- La₂ZnPtO₆ (space group P2₁/c, No. 14): DFT-PBEsol lattice constant a 5.540 Å, lattice constant b 5.716 Å, lattice constant c 9.627 Å, density 8.447 g/cm³, mean distance to the nearest neighbour 2.100 Å, β of the conventional cell 125.1 ° [lab value: a = 5.594, b = 5.688 Å (X-ray powder Rietveld, on the paper's own axes)]
- AlGaP₂Te₄Se₄ (space group P1, No. 1): TASK calculated band gap 1.51 eV
- monoclinic ZrO2 (space group P21/c), -4.5% uniaxial strain along [001], other dimensions held: DFT-PBEsol mean electron effective mass 1.65 electron masses
- Ta₄CrMo (space group Amm2, No. 38): MACE-MPA-0 (machine-learned potential) formation energy -0.06 eV per atom
- CsCuSe (space group P6₃/mmc, No. 194): DFT-PBEsol (remark: doubtful) elastic constant C11 86.68 GPa, Poisson's ratio (Hill average) 0.257, longitudinal speed of sound in a polycrystal 3.511 km/s, transverse speed of sound in a polycrystal 2.007 km/s, elastic Debye temperature 220.1 K
- URuGa5 (space group P4/mmm), +3.6% shear strain between [110] and [001]: DFT-HSE06 (remark: not the ground state) density of states within about 0.2 eV of the Fermi level 0.321 states/eV per atom, spin polarisation near the Fermi level -17.16 %, largest spin moment on one atom 1.841 μB
- Na4LiI5 (space group R-3m): SevenNet-l3i5 (machine-learned potential) volume 33.2 Å³ per atom
- MgZn6S7 (space group R3m): WC (remark: doubtful: it includes the strain energy of another functional's geometry) formation energy -0.90 eV per atom
- Sr₂SnTe₅ (space group Cm, No. 8): DFT-r2SCAN volume 36.4 Å³ per atom
- CsRbSn2O3 (space group R-3m): DFT-PBEsol (remark: doubtful) static dielectric constant 10.5
- Au₃AsS₄ (space group Pmn2₁, No. 31): PBE0 (remark: doubtful) calculated smallest direct gap 1.095 eV
- nitrogen (space group P6₃/mmc, No. 194), P = 1.5 GPa: HSE06+D3 calculated smallest direct gap 8.852 eV, median energy of the optical transitions 13.78 eV [lab value: N2 (Pa-3): optical gap 8.5 eV (film, 6 K, VUV absorption)]